According to DD-PBE0 on r2SCAN+rVV10 geometries, a periodic (101) heterostructure of rutile-structured TiO2 and ZrO2 (2 and 1 cation planes in turn, stress-free, space group P21/c) (remark: not checked against measurements; the rutile cell can't hold a distortion that may lower it) has a calculated band gap E_g of 3.59 eV.
At the PBEsol level, the 8-formula-unit BaZrO3 perovskite supercell with 4 Ca substituted for Ba (one quasi-random cell, stress-free, space group Pm) (remark: not checked against measurements) shows a calculated band gap E_g of 3.41 eV.
According to HSE06 on r2SCAN+rVV10 geometries, Ca-doped polar orthorhombic HfO2 (Pca2₁) with Ca on 3.12% of cation sites and charge-compensating vacancies on 1.56% of O sites ((001) film at +3% biaxial strain, one quasi-random Hf31CaO63 cell, uniform polarization reversal with the polar and spacer layers swapping roles) has a calculated band gap E_g (at the transition state) of 5.28 eV.
According to HSE06 on r2SCAN+rVV10 geometries, a 5-layer stack of MoS2 in AbA BcB AbA BaB CbC stacking (sites lettered from the bottom, anions in capitals) (remark: not checked against measurements) has a calculated band gap E_g of 1.48 eV.
At the r2SCAN+rVV10 level, non-polar orthorhombic (Pbcn) HfO2 with Al on 12.5% of the cation sites and compensating vacancies on 3.12% of the O sites, with the dopants filling adjacent cation planes in turn, normal to the polar phase's c axis (stress-free, Hf28Al4O62 cell) (remark: not checked against measurements) shows a calculated band gap E_g (counting any defect levels) of 4.36 eV.
According to HSE06 on r2SCAN+rVV10 geometries, perovskite-type BaTiO3 incorporating 2 H in the interstices and 1 vacancy on the Ba sublattice per 8 formula units (lowest arrangement found, stress-free, space group P1) (remark: not checked against measurements) has a calculated band gap E_g of 3.72 eV.
At the HSE06 on r2SCAN+rVV10 geometries level, Si-doped monoclinic HfO2 (P21/c) with 6.25% of cation sites substituted (clamped to the polar phase's (111) plane at -3% biaxial strain, in its own lowest orientation, one quasi-random Hf30Si2O64 cell) (remark: not checked against measurements; the monoclinic phase is strongly distorted) shows a calculated band gap E_g (counting any defect levels) of 6.14 eV.
At the HSE06 on r2SCAN+rVV10 geometries level, P21/c-phase Hf0.5Zr0.5O2 with 6.25% of cation sites Gd, 6.25% of cation sites Ga and 3.12% of O sites vacant to compensate charge (stress-free, one quasi-random Hf14Zr14Gd2Ga2O62 cell) (remark: not checked against measurements; 4f levels left out) shows a calculated band gap E_g (counting any defect levels) of 5.52 eV.
At the HSE06 on r2SCAN+rVV10 geometries level, polar orthorhombic (Pca21) Hf0.5Zr0.5O2 with Zn on 3.12% of the cation sites and compensating vacancies on 1.56% of the O sites (stress-free, one quasi-random Zr16Hf15ZnO63 cell, uniform polarization reversal through the tetragonal structure) shows a calculated band gap E_g (at the transition state) of 5.47 eV.
At the r2SCAN+rVV10 level, orthorhombic antipolar HfO2 (space group No. 61, Pbca) containing samarium on 18.8% of its cation sites and charge-balancing oxygen vacancies on 4.69% of its O sites (stress-free, one quasi-random Hf26Sm6O61 cell) (remark: not checked against measurements; a more distorted form of the stress-free antipolar phase is lower; 4f levels left out) shows a calculated band gap E_g (counting any defect levels) of 4.31 eV.
According to HSE06 on r2SCAN+rVV10 geometries, layered hexagonal (held flat) Al0.75Sc0.25N with Be on 18.8% of the cation sites and compensating vacancies on 6.25% of the N sites (stress-free, one quasi-random Al27Sc12Be9N45 cell) (remark: this method missed its lab check) has a calculated band gap E_g (counting any defect levels) of 2.69 eV.
According to r2SCAN+rVV10, Ce-substituted Pbca ZrO2 (antipolar orthorhombic), Ce/(all cations) = 6.25% (clamped to the polar phase's (001) plane at 0% biaxial strain, in its own lowest orientation, one quasi-random Zr30Ce2O64 cell) (remark: not checked against measurements) has a calculated band gap E_g (counting any defect levels) of 2.54 eV.
At the HSE06 on r2SCAN+rVV10 geometries level, Al0.75Sc0.25N (wurtzite), Zr content 6.25% of cation sites, compensating cation vacancies 2.08% of cation sites ((0001) film at -2% biaxial strain, one quasi-random Al32Sc12Zr3N48 cell) (remark: this method missed its lab check) shows a calculated band gap E_g (counting any defect levels) of 3.53 eV.
At the HSE06 on r2SCAN+rVV10 geometries level, WZ Al0.67Sc0.33N (bulk) (ordered alloy with zigzag chains of the rarer cation, at -2% biaxial strain in its (0001) plane) (remark: not checked against measurements) shows a calculated band gap E_g of 4.50 eV.
At the LDA level, a stack of α-In2Se3-type Ga2Se3 (fourfold side down), α-In2Se3-type Ga2Se3 (fourfold side up) and α-In2Se3-type Ga2Se3 (fourfold side down) (bottom to top) in AbBcA BaCcB CaAbC stacking (sites lettered from the bottom, anions in capitals) (remark: not checked against measurements) shows a calculated band gap E_g of 0.69 eV.
According to HSE06 on r2SCAN+rVV10 geometries, cation-anion co-doped HfO2 (Sc on 12.5% of metal sites, F on 6.25% of anion sites) in the antipolar orthorhombic Pbca phase (stress-free, one quasi-random Hf28Sc4O60F4 cell) (remark: not checked against measurements) has a calculated band gap E_g (counting any defect levels) of 6.06 eV.
At the HSE06 level, polar orthorhombic ZrO2 (space group Pca2_1) with 3.12% of the cations replaced by Ba and 6.25% by Ta (stress-free, one quasi-random Zr29Ta2BaO64 cell) (remark: not checked against measurements) shows a calculated band gap E_g (counting any defect levels) of 5.07 eV.
According to r²SCAN, Sn-substituted HfO2 with the tetragonal P42/nmc structure and an Sn cation fraction of 3.12% (stress-free, one quasi-random Hf31SnO64 cell) (remark: not checked against measurements; the tetragonal cell has distorted in this method) has a calculated band gap E_g (counting any defect levels) of 4.89 eV.
At the LDA level, Gd,Ti-codoped polar orthorhombic (Pca2_1) ZrO2 with Gd on 12.5% and Ti on 6.25% of the cation sites and compensating vacancies on 3.12% of the O sites (stress-free, one quasi-random Zr26Gd4Ti2O62 cell) (remark: not checked against measurements; the polar phase is strongly distorted; 4f levels left out) shows a calculated band gap E_g (counting any defect levels) of 3.03 eV.
According to HSE06 on r2SCAN+rVV10 geometries, rs-ZnO with 4.17 cation% Cd (stress-free, one quasi-random Zn46Cd2O48 cell) (remark: this method missed its lab check) has a calculated band gap E_g (counting any defect levels) of 2.52 eV.
According to HSE06 on r2SCAN+rVV10 geometries, orthorhombic antipolar ZrO2 (space group No. 61, Pbca) containing calcium on 3.12% of its cation sites and charge-balancing oxygen vacancies on 1.56% of its O sites (clamped to the polar phase's (111) plane at +2% biaxial strain, in its own lowest orientation, one quasi-random Zr31CaO63 cell) (remark: not checked against measurements) has a calculated band gap E_g (counting any defect levels) of 5.20 eV.
At the HSE06 level, monoclinic (P21/c) ZrO2 with Y on 12.5% of the cation sites and compensating vacancies on 3.12% of the O sites, with the dopants clustered on neighbouring sites (stress-free, Zr28Y4O62 cell) (remark: not checked against measurements) shows a calculated band gap E_g (counting any defect levels) of 5.21 eV.
At the r2SCAN+rVV10//rev-vdW-DF2 level, α-aluminum trihydride (remark: on a k-mesh that can miss the band edges) shows a calculated band gap E_g of 2.94 eV. In the lab, it shows an optical gap of 3.72 eV (powder, UV-vis diffuse reflectance absorption edge).
According to optB86b-vdW, a Janus H-WSTe monolayer (Te-W-S, S facing up) on a single WSe2 layer in AbA CaC registry (sites lettered from the bottom, anions in capitals, strained to a common lattice) (remark: not checked against measurements) has a calculated band gap E_g of 0.93 eV.
According to r2SCAN+rVV10, perovskite-structured SrTiO3 ((110) film at -0.5% biaxial strain, space group Cm) (remark: not checked against measurements; its symmetry isn't settled) has a calculated band gap E_g of 2.35 eV.
At the HSE06 level, tetragonal (P42/nmc) HfO2 with La on 6.25% of the cation sites and Nb on 6.25% of the cation sites (stress-free, one quasi-random Hf28La2Nb2O64 cell) (remark: not checked against measurements; the tetragonal cell is distorted, and is tetragonal only on average) shows a calculated band gap E_g (counting any defect levels) of 4.97 eV.
According to HSE06 on r2SCAN+rVV10 geometries, the tetragonal polymorph of ZrO2 (P42/nmc) with 12.5% of its cations replaced by Ge so that one cation plane normal to the polar phase's a axis is filled before the adjacent one is started (stress-free, Zr28Ge4O64 cell) (remark: not checked against measurements) has a calculated band gap E_g (counting any defect levels) of 5.55 eV.
According to HSE06 on r2SCAN+rVV10 geometries, Al-doped m-ZrO2 (P21/c), 6.25 cat% Al, with 1.56% compensating O vacancies (clamped to the polar phase's (001) plane at +2% biaxial strain, in its own lowest orientation, one quasi-random Zr30Al2O63 cell) (remark: not checked against measurements) has a calculated band gap E_g (counting any defect levels) of 5.27 eV.
At the HSE06 level, polar o-HfO2 with 18.8% of the cations replaced by Sn (stress-free, one quasi-random Hf26Sn6O64 cell) (remark: not checked against measurements) shows a calculated band gap E_g (counting any defect levels) of 5.34 eV.
According to HSE06 on r2SCAN+rVV10 geometries, multilayer WS2 with 4 layers in AbA–BcB–CbC–BaB registry (sites lettered from the bottom, anions in capitals) (remark: not checked against measurements) has a calculated band gap E_g of 1.71 eV.
According to HSE06 on r2SCAN+rVV10 geometries, anatase-type TiO2 doped with 1 Ti-site Sr and 2 O-site F per 16 formula units (lowest arrangement found, stress-free, space group P-4m2) (remark: not checked against measurements) has a calculated band gap E_g of 3.70 eV.
According to r²SCAN, t-phase (P42/nmc) Hf0.5Zr0.5O2 with Al and Ge dopants on 12.5% and 6.25% of the cation sites and compensating vacancies on 3.12% of the O sublattice (stress-free, one quasi-random Hf13Zr13Al4Ge2O62 cell) (remark: not checked against measurements; the tetragonal cell is distorted, and is tetragonal only on average) has a calculated band gap E_g (counting any defect levels) of 4.40 eV.